Within PBE+D3, Ga₄SbAs₂P (P-42m, No. 111) is found to have an atomic volume of 24.2 Å3/atom. YScN2 (P4/mmm) was studied in rSCAN, where its atomic volume equals 13.1 Å3/atom. Within DFT (PBEsol), MgHfTiO₅ (Amm2, No. 38) (uniaxial [001] strain of -3.6%) is found to have an atomic volume of 12.0 Å3/atom. Within DFT (PBEsol), ZrN (P63/mmc) (-1.6% biaxial strain in the (0001) plane) is found to have an atomic volume of 11.5 Å3/atom. As measured, unstrained ZrN (Fm-3m) has a volume of 11.99 Å³/atom (diffraction). Within DFT-LDA, SnCdO₂ (P4mm, No. 99) is found to have an atomic volume of 16.1 Å3/atom. Within r2SCAN meta-GGA, ordered Si₀.₅Ge₂.₅N₄ (Pm, No. 6) ((001) biaxial strain, ε = -0.8%) is found to have an atomic volume of 11.9 Å3/atom. CdSnTe₂ (P4mm, No. 99) was studied in rev-vdW-DF2, where its atomic volume equals 31.4 Å3/atom. Within DFT (PBEsol), zavaritskite (BiOF) (P4/nmm) is found to have an atomic volume of 14.3 Å3/atom. In the lab, it shows a volume of 14.66 Å³/atom (diffraction). Within DFT-LDA, AuMnC₂O₆ (R-3, No. 148) (at a pressure of 20 GPa) is found to have an atomic volume of 8.5 Å3/atom. Within rev-vdW-DF2, PtMoSe3Te (P3m1) is found to have an atomic volume of 22.2 Å3/atom. Rh₂NiCu₂ (Immm, No. 71) was studied in DFT (PBEsol), where its atomic volume equals 12.2 Å3/atom. BaSnO2S (P4/mmm) was studied in MACE-MPA-0 (machine-learned potential), where its atomic volume equals 18.6 Å3/atom. Ag₂FeGeTe₄ (I-42m, No. 121) was studied in DFT (PBEsol) (remark: not the ground state), where its atomic volume equals 23.7 Å3/atom. Ta₂WVP₄ (P3m1, No. 156) was studied in SevenNet-l3i5 (machine-learned potential), where its atomic volume equals 15.1 Å3/atom. Within r2SCAN meta-GGA, Ga2Al3Sb4As (Imm2) is found to have an atomic volume of 27.9 Å3/atom. SnSi5C6 (R3) was studied in GFN1-xTB (tight binding), where its atomic volume equals 11.6 Å3/atom. Within PET-OMAD-S (machine-learned potential), ordered NbAs₀.₅P₀.₅ (Imm2, No. 44) ((001) biaxial strain, ε = +1%) is found to have an atomic volume of 16.5 Å3/atom. CsCl-type MgAu (at a pressure of 15 GPa) was studied in PW91, where its atomic volume equals 15.8 Å3/atom. In experiments on MgAu (Pm-3m) at ambient pressure, the volume is 17.48 Å³/atom (diffraction). Within DFT (PBEsol), ZrCoN₂ (R-3m, No. 166) (remark: not the ground state) is found to have an atomic volume of 9.7 Å3/atom. Within PET-OMat-S (machine-learned potential), TaSbO₅ (I4mm, No. 107) (at a pressure of 2.5 GPa) is found to have an atomic volume of 18.5 Å3/atom. HfSiCSn (R3m, No. 160) (at a pressure of 3 GPa) was studied in PET-OMat-S (machine-learned potential), where its atomic volume equals 17.7 Å3/atom. CSi₂O₆ (C2, No. 5) was studied in DFT (PBE), where its atomic volume equals 10.7 Å3/atom. BaIn₄Si₃ (P4/mmm, No. 123) (uniaxial [100] strain of +1.6%) was studied in revPBE, where its atomic volume equals 27.3 Å3/atom. Within MACE-MPA-0 (machine-learned potential), WMo (Pmmm) (-3% biaxial strain in the (100) plane) is found to have an atomic volume of 15.3 Å3/atom.